Calculated properties

Sn2GeSe6 (#162), 2D sheet, 2 layers by PBEsol+D3 -> computed bandgap energy 0.33 eV
(0 1 0)-oriented CsI3 surface (#62), 10.2 Å film by SCAN -> computed bandgap energy 2.06 eV [lab value: bulk CsI3 (Pnma): band gap = 1.79 eV (single crystal)]
(1 1 0)-oriented PtAgCuZn surface (#25), 4.5 Å film by r2SCAN+D3(BJ)-ATM+SOC -> computed bandgap energy 0.00 eV
Sr3TaNb2O9 (#164) by DFT-PBE -> computed bandgap energy 0.00 eV
(1 1 0)-oriented MgCdSe2 surface (#122), 12.7 Å film by DFT-PBE -> computed bandgap energy 1.93 eV
(0001)-oriented beta-Si3N4 surface, 5.9 Å film by WC -> computed bandgap energy 2.19 eV [lab value: bulk Si3N4 (amorphous): band gap = 5.0 eV (298 K)]
TiNbCN (R3m), (11-20) surface, 4.6 Å film by DFT-PBEsol -> computed bandgap energy 0.00 eV
BiAs2SbSe3Te3, 2D sheet by hybrid DFT (HSE06) -> computed bandgap energy 1.01 eV
PdSn (Pnma), (001) surface, 9.4 Å film by r2SCAN+SOC -> computed bandgap energy 0.00 eV [lab value: bulk PdSn (B31, Pnma): band gap = 0 eV (a metal, no gap)]
(11-20)-oriented HgMg3S2Se2 surface (#156), 8.3 Å film by HSE06@PBE -> computed bandgap energy 2.95 eV
SnPtS2Se2 (#6), 2D sheet, 1 layer by rev-vdW-DF2 -> computed bandgap energy 0.91 eV
Zr2SnPtS8 (#12), 2D sheet, 2 layers by SCAN -> computed bandgap energy 1.41 eV
wurtzite CdSe (P63mc) by DFT (LDA) -> computed bandgap energy 0.35 eV [lab value: band gap = 1.74 eV (hexagonal)]
4H-SnS2, 2D sheet, 4 layers by PBE+D3(BJ) -> computed bandgap energy 1.26 eV [lab value: bulk SnS2 (4-layer polytype, P63mc): band gap = 2.22 eV (optical absorption)]
Cs6OBr4 (#167) by DFT-PBE -> computed bandgap energy 2.07 eV
NiAl2, (001) film, about 12 Å thick ({001} on the underlying tetragonal axes), with Ge for the outermost Al by DFT-PBE -> computed bandgap energy 0.00 eV